DFT results

At the TM level, Sb2Te3 (antimony telluride) [R-3c] (-2% uniaxial strain along [1-100]) shows a volume of 35 Å³/atom. When unstrained Sb2Te3 (R-3m) is measured, the volume is 31.97 Å³/atom (302 K, diffraction).

According to SOGGA, AuBa4Rh [C2/m] has a volume of 42 Å³/atom.

According to SevenNet-l3i5 (machine-learned potential), Mg2TlY3 [P-3m1] has a volume of 27 Å³/atom.

At the r2SCAN level, CdAs2 (cadmium diarsenide) [Pna21] shows a volume of 27 Å³/atom.

At the rev-vdW-DF2 level, W2ReS4Te2 [P3m1] shows a volume of 20 Å³/atom.

At the CHGNet 0.3.0 (machine-learned potential) level, ordered Cd0.75Hg0.25Se [Amm2] shows a volume of 30 Å³/atom.

According to AM05, rock-salt magnesium sulfide has a volume of 17 Å³/atom. Measurements on it find a volume of 17.61 Å³/atom (diffraction).

According to HSE06, NiP2W [P63/mmc] has a volume of 13 Å³/atom.

At the r2SCAN level, ordered Cd0.375Mg0.625Te [R3m] shows a volume of 34 Å³/atom.

According to PBEsol, PdAu2 [C2/m] (-3.6% uniaxial strain along [010]) has a volume of 16 Å³/atom.

According to LDA, P [Pa-3] (at 6 GPa) has a volume of 13 Å³/atom. As measured, P (Cmce) at ambient pressure has a volume of 19.03 Å³/atom (293 K, diffraction).

According to PBEsol, ordered Zr0.5Ti0.5Si2 [P-1] has a volume of 15 Å³/atom.

At the MACE-MPA-0 (machine-learned potential) level, H2Li2OS [Pmn21] shows a volume of 12 Å³/atom.

At the PBEsol level, PbZrO3 [P21/m] (+1.2% uniaxial strain along [010]) shows a volume of 14 Å³/atom. When unstrained PbZrO3 (Pbam) is measured, the volume is 14.27 Å³/atom (100 K, diffraction).

According to PET-OMAD-S (machine-learned potential), As2BaZn2 [P-3m1] (+1% biaxial strain in the (0001) plane) has a volume of 24 Å³/atom. As measured, unstrained As2BaZn2 (Pnma) has a volume of 23.19 Å³/atom (diffraction).

According to rSCAN, CaZrIrAl [F-43m] has a volume of 18 Å³/atom.

According to r2SCAN+rVV10, alpha-MoO3 [Pnma] (+0.8% biaxial strain in the (100) plane) has a volume of 12 Å³/atom. In the lab, unstrained MoO3 (Pnma) shows a volume of 12.69 Å³/atom (diffraction).

At the PET-OMat-S (machine-learned potential) level, Li14N6O3P2 [P-3] shows a volume of 9 Å³/atom.

According to PBEsol, CoNiPt [P3m1] (+3% biaxial strain in the (11-20) plane) has a volume of 13 Å³/atom.

At the SevenNet-l3i5 (machine-learned potential) level, Cd2STe [R3m] shows a volume of 31 Å³/atom.

At the PBEsol level, GeMn3 [Pm-3m] shows a volume of 12 Å³/atom.

According to PBEsol, CdB2O4 (cadmium metaborate) [I4/m] (-3.6% uniaxial strain along [001]) has a volume of 10 Å³/atom.

At the Stillinger-Weber (force field) level, CdHgSe5Zn3 [Imm2] (+2% biaxial strain in the (001) plane) shows a volume of 25 Å³/atom.

According to PBEsol, TiAl7 [Fm-3m] (+2% biaxial strain in the (001) plane) has a volume of 16 Å³/atom.

At the r2SCAN level, Sb3Sn [R-3m] shows a volume of 31 Å³/atom.

At the LDA level, Fe3CuN [Pm-3m] shows a volume of 10 Å³/atom.

According to HSE06+D3, C6H12Se2 [P-1] has a volume of 11 Å³/atom.

At the PBEsol level, chalcopyrite-type zinc silicon phosphide (+0.8% biaxial strain in the (001) plane) shows a volume of 19 Å³/atom.

According to SevenNet-l3i5+D3(BJ) (machine-learned potential), Ag4F2S [I4/mmm] has a volume of 20 Å³/atom.

According to PBEsol, CsRbNa2SeS [Pmm2] (remark: doubtful: it relaxed to a cell whose proportions differ from the given one's by over 8%) has a volume of 30 Å³/atom.

According to MACE-MPA-0 (machine-learned potential), YScN2 [C2/m] (-3% uniaxial strain along [010]) has a volume of 13 Å³/atom.

According to PBEsol, In3Ga2P2As3 [Cm] has a volume of 25 Å³/atom.